With r²SCAN, we obtain for orthorhombic In₂O₈PV (Amm2, No. 38) a distance from In to its farthest first-shell neighbor of 2.255 Å.
With GGA-PBEsol, we obtain for L21 Ni₂SnV a density ρ of 8.988 g/cc, an average nearest-neighbor distance of 2.582 Å, a unit-cell edge length a of 5.964 Å and an avg. NN distance at the Ni site (8 neighbors) of 2.582 Å. Measurements on it find a = 6.035 Å (diffraction).
Calculations on tetragonal GeTi (P4/nmm, No. 129) with rSCAN yield a D(EF) of 0.552 states/eV per atom and an average band velocity magnitude at EF of 4.854 10⁵ m/s.
Calculations on monoclinic Ge₂SSe (Pm, No. 6) (+3% biaxial strain in the (001) plane) with rVV10 yield a mean atomic volume of 24.7 Å3/atom.
Calculations on C15 Al₂Ca (at 2 GPa) with GGA-PBEsol yield a unit-cell edge length a of 7.861 Å, a density ρ of 2.572 g/cc, an average nearest-neighbor distance of 2.939 Å, a minimum first-shell coordination distance d_min of Ca of 3.259 Å, a distance from Ca to its farthest first-shell neighbor of 3.404 Å and a (V − V0)/V0 of -3.089 %. In experiments on Al2Ca (cF24, Fd-3m) at ambient pressure, a = 8.06 Å. In experiments on Al2Ca (Fd-3m) at ambient pressure, the density is 2.405 g/cm³ (X-ray density).
With PBE+D4, we obtain for hexagonal Ba₂H₃NO₆ (P6̄2m, No. 189) (-1% uniaxial strain along [0001]) a mean atomic volume of 13.6 Å3/atom. Experimentally, unstrained Ba2H3NO6 (P-62m) has a volume of 13.09 Å³/atom (150 K, diffraction).
Calculations on tetragonal HfO₆SnSr₂ (I4/m, No. 87) (-1.5% biaxial strain in the (001) plane, other dimensions held) with GGA-PBEsol yield an E_strained − E_unstrained of 7.422 meV atom⁻¹ and a mean in-plane stress (negative in compression) of -5.773 GPa.
With GGA-PBEsol, we obtain for monoclinic AsIn₃P₂ (Cc, No. 9) (+1% uniaxial strain along [001]) a mean atomic volume of 26.3 Å3/atom.
With GGA-PBE, we obtain for trigonal AlGa₂InO₆ (P3̄m1, No. 164) (+1.5% biaxial strain in the (10-10) plane, other dimensions held) an average nearest-neighbor distance of 1.999 Å, a minimum first-shell coordination distance d_min of Ga of 1.885 Å and a distance from Ga to its farthest first-shell neighbor of 2.050 Å.
With MACE-MPA-0 (machine-learned potential), we obtain for rhombohedral GdO₂Y (R3m, No. 160) (-2% biaxial strain in the (0001) plane) a mean atomic volume of 18.8 Å3/atom.
Calculations on rhombohedral Mo₃N₄Ta (R3̄m, No. 166) with GGA-PBEsol yield an electronic density of states near the Fermi level (within about 0.2 eV) of 0.658 states/eV per atom.
Calculations on cubic CdNi₃O₄ (Pm3̄m, No. 221) (-0.5% uniaxial strain along [111]) with GGA-PBEsol (remark: doubtful) yield a magnetization M of 0.20 μB/atom.
With rigid-ion Morse (force field), we obtain for pyrite-type GeO₂ (remark: without LO-TO splitting) a highest Γ-point phonon frequency of 915 cm^-1. Measurements on GeO2 (rutile-type, P42/mnm) find a highest zone-centre phonon of 873 cm⁻¹ (300 K, micro-Raman spectroscopy).
With r2SCAN+rVV10, we obtain for SnGeSSe (Pm) (+3% biaxial strain in the (001) plane) a mean atomic volume of 25.3 Å3/atom.
Calculations on tetragonal Al₈YZn₄ (I4/mmm, No. 139) with LDA yield an electronic density of states near the Fermi level (within about 0.4 eV) of 0.438 states/eV per atom.
Calculations on CdMg3S4 (P3m1) with GGA-PBE yield a density ρ of 2.732 g/cc, an average nearest-neighbor distance of 2.478 Å, a unit-cell edge length a of 4.081 Å, a cell parameter along the c axis of 13.21 Å and an avg. NN distance at the Mg site (4 neighbors) of 2.476 Å.
With GFN1-xTB (tight binding), we obtain for orthorhombic Ge₃Si₇ (Imm2, No. 44) (-1.5% biaxial strain in the (001) plane) (remark: doubtful: the gap is so narrow that the bands may be inverted) a CBM effective mass of 0.31 m_0.
Calculations on monoclinic Cr₂KNaSe₄ (C2/m, No. 12) (spins alternating (010) planes) with vdW-DF-cx yield a mean atomic volume of 21.9 Å3/atom.
With GGA-PBE, we obtain for CuMnSb (I-4m2) (-4.5% uniaxial strain along [100]) a magnetization M of 0.00 μB/atom.
Calculations on orthorhombic HfO₆Sr₂Ti (Pmm2, No. 25) (+4.5% shear strain between [010] and [100]) with GGA-PBEsol yield an average nearest-neighbor distance of 2.087 Å, a minimum first-shell coordination distance d_min of O of 1.839 Å and a distance from O to its farthest first-shell neighbor of 2.065 Å.
Calculations on rhombohedral Al₂InN₇Sc₄ (R3m, No. 160) (+0.75% uniaxial strain along [1-100]) with GGA-PBE yield a mean atomic volume of 10.9 Å3/atom.
Calculations on HgCdSe2 (P3m1) (at 4 GPa) with GGA-PBE yield a lowest zone-center optical phonon frequency (negative if imaginary) of 17.81 cm^-1.
With PBE+D3, we obtain for S (P3121) a mean atomic volume of 26.3 Å3/atom. Experiment gives S (Fddd) a volume of 25.76 Å³/atom (298 K, diffraction).
Calculations on tetragonal Li₂NbO₆Ta (P4/m, No. 83) with MACE-MPA-0 (machine-learned potential) yield a lowest zone-center optical phonon frequency (negative if imaginary) of -229.2 cm^-1.
With SevenNet-l3i5 (machine-learned potential), we obtain for tetragonal Ba₃HfO₉Sn₂ (P4/mmm, No. 123) (remark: without LO-TO splitting) a highest Γ-point phonon frequency of 682 cm^-1.
With GGA-PBE, we obtain for rhombohedral HNi₂ (R3̄m, No. 166) (-0.5% uniaxial strain along [0001]) a strain averaged over the two transverse directions of 0.152 %.
With PBE+D3(BJ), we obtain for trigonal Mo₂Se₃Te (P3m1, No. 156) (-0.5% uniaxial strain along [11-20]) a lowest zone-center optical phonon frequency (negative if imaginary) of 30.38 cm^-1.
With SevenNet-0 (machine-learned potential), we obtain for Nd2PdO4 (I4/mmm) (remark: without LO-TO splitting) a highest Γ-point phonon frequency of 707 cm^-1.
Calculations on cubic Si (Ia3̄, No. 206) (-2% biaxial strain in the (001) plane) with PET-OMAD-S (machine-learned potential) yield a lowest zone-center optical phonon frequency (negative if imaginary) of 96.17 cm^-1.
With PBE+D3(BJ), we obtain for trigonal S₂Se₂TaW (P3m1, No. 156) an electronic density of states near the Fermi level (within about 0.2 eV) of 0.430 states/eV per atom.
Calculations on Zn5S2Se2Te (R3m) (+0.8% biaxial strain in the (10-10) plane) with PET-MAD-S 1.6 (machine-learned potential) yield an E_strained − E_unstrained of 1.057 meV atom⁻¹ and a mean in-plane stress (negative in compression) of 0.924 GPa.
Calculations on rhombohedral MnO₆RuV₂ (R3, No. 146) with r²SCAN yield a magnetization M of 0.70 μB/atom.